Lu2ScAlO6 (space group P-6m2, hexagonal) by HSE06 hybrid DFT → computed smallest valence-to-conduction band gap at the same k-point 4.851 eV
ScYTa2O8 (space group C2) by DFT (PBEsol) → computed smallest valence-to-conduction band gap at the same k-point 3.921 eV
wurtzite CuI (space group P63mc) by B3LYP → computed smallest valence-to-conduction band gap at the same k-point 2.656 eV [measured: CuI (F-43m): band gap 3.1 eV (approximate value)]
MgHgSe2 (space group P-4m2, tetragonal), in the CdHgSe2 lattice by r2SCAN meta-GGA → computed smallest valence-to-conduction band gap at the same k-point 0.885 eV
SnCdO2 (space group P4mm) by DFT-LDA → computed smallest valence-to-conduction band gap at the same k-point 1.079 eV
PbCd3Se4 (space group R3m, rhombohedral) by DFT (PBE) → computed smallest valence-to-conduction band gap at the same k-point 1.034 eV
ZnCdSeTe (space group Pmm2, orthorhombic) by GLLB-SC → computed smallest valence-to-conduction band gap at the same k-point 1.370 eV
ZnCl2, free-standing 2D crystal, biaxial strain ε_∥ = -2% by HSE06@PBE → computed smallest valence-to-conduction band gap at the same k-point 6.056 eV
Cs2SiP2 (space group Ibam, orthorhombic), -1.5% axial strain in the [010] direction by HSE06@PBE → computed smallest valence-to-conduction band gap at the same k-point 2.325 eV
MgZnO2 (space group P4/mmm, tetragonal) by GW (G0W0 from PBEsol) → computed smallest valence-to-conduction band gap at the same k-point 4.640 eV [measured: MgZnO2 (alloy, P63mc): band gap 4.5 eV (film)]
LiInS2 (space group P3m1, trigonal) by GW (G0W0 from PBE) → computed smallest valence-to-conduction band gap at the same k-point 1.976 eV [measured: LiInS2 (orthorhombic, Pna21): band gap 3.57 eV]
GaVC2 (space group P6_3mc, hexagonal) by HSE06 hybrid DFT → computed smallest valence-to-conduction band gap at the same k-point 1.333 eV